DFT results

SevenNet-l3i5 (machine-learned potential) predicts that Li2NbO6Ta (R-3) has a c44 of 95.85 GPa, a Poisson's ratio (Voigt–Reuss–Hill average) of 0.244, a polycrystalline longitudinal sound velocity of 6.593 km s⁻¹, a transverse elastic wave velocity in the polycrystal of 3.838 km s⁻¹ and an elastic Debye temperature θ_D of 569.4 K.
HSEsol gives O5Ta2 (Cmmm) a calculated band gap of 3.48 eV. Measurements on O5Ta2 (phase not stated) find a band gap of 3.9 eV.
r²SCAN gives AlN3ScY (Amm2) (at 12 GPa) a mean atomic volume of 11.3 Å3/atom.
PBE gives ordered In0.25Ga0.75Sb (P-4m2) (P-4m2 site ordering) a calculated band gap of 0.00 eV. In experiments on In0.25Ga0.75Sb (alloy, F-43m), the band gap is 0.5 eV (polycrystal, 300 K, electrical and optical).
PET-OMat-S (machine-learned potential) gives MnNbO8Ta2 (Imm2) (remark: not the ground state) a mean atomic volume of 12.2 Å3/atom.
PW91 gives BiPd (P6_3/mmc) (uniaxially strained by +1.6% along [1-100]) a mean atomic volume of 23.7 Å3/atom. In experiments on unstrained BiPd (P63/mmc), the volume is 22.04 Å³/atom (diffraction).
LDA gives Al2CdS4 (I-4) a mean atomic volume of 21.4 Å3/atom. When it is measured, the volume is 22.82 Å³/atom (diffraction).
PET-MAD-S 1.6+D3(BJ) (machine-learned potential) predicts that K2NiF4-type O4Sr2Ti has a mean atomic volume of 13.5 Å3/atom. Experiment gives it a volume of 13.58 Å³/atom (diffraction).
GW (G0W0 from PBEsol) predicts that OSTi (P-4m2) has a calculated band gap of 2.06 eV.
PBE predicts that AlCHfTa (P-3m1) (uniaxially strained by +2.4% along [0001]) has a mean atomic volume of 15.7 Å3/atom.
PET-OMat-S (machine-learned potential) predicts that MnCoPd3Ni3 (P-4m2) has a mean atomic volume of 12.9 Å3/atom.
PBE gives C2SiTa (P3m1) (at the lattice parameters of TiSiC2) a calculated band gap of 0.00 eV.
revPBE predicts that MgSSeSn (R3m) has a calculated band gap of 0.48 eV.
SevenNet-l3i5 (machine-learned potential) predicts that ordered In0.75Al0.25N (Pm) has a mean atomic volume of 14.6 Å3/atom.
PBEsol predicts that ε-Bi2O3 (Pccn) (+1% (100) biaxial strain) has a mean atomic volume of 17.6 Å3/atom. When unstrained Bi2O3 (Pccn) is measured, the volume is 17.62 Å³/atom (293 K, diffraction).
PBE+U gives CdNi2GeO5 (P4/nmm) a magnetization M of 0.00 μB/atom.
PBEsol gives AlCl6Cs2Na (Fm-3m) a Poisson's ratio (Voigt–Reuss–Hill average) of 0.255, a polycrystalline longitudinal sound velocity of 3.580 km s⁻¹, a transverse elastic wave velocity in the polycrystal of 2.052 km s⁻¹ and an elastic Debye temperature θ_D of 227.6 K.
LDA predicts that In2LiNaTe2 (P-3m1) (at the lattice parameters of NaLiAu2Te2) has an electronic DOS in a window of about ±0.2 eV centered on the Fermi energy of 0.314 states/eV per atom.
GLLB-SC gives ordered Ge0.5Si2.5N4 (I-4) (-1% (110) biaxial strain) a calculated min. direct gap of 6.087 eV.
r²SCAN gives NbPtSe4 (C2/m) (remark: doubtful: it includes the strain energy of another functional's geometry) a formation enthalpy of -0.54 eV/atom.
PBE+D3(BJ) gives HfPtS2Se2 (P2/m) a formation enthalpy of -0.89 eV/atom.
rev-vdW-DF2 gives Pt3S4Se2 (P-3m1) (+3% biaxial strain parallel to (0001), zero out-of-plane strain) (remark: doubtful: it includes the strain energy of another functional's geometry) a strain energy of 42.83 meV atom⁻¹.
PBE gives N2SiZn (R3m) (remark: without LO-TO splitting) a highest phonon wavenumber at q = 0 (without LO–TO splitting) of 985 1/cm.
PET-OMat-S (machine-learned potential) predicts that ordered In0.75Ga0.25Sb (R3m) has a formation enthalpy of -0.11 eV/atom.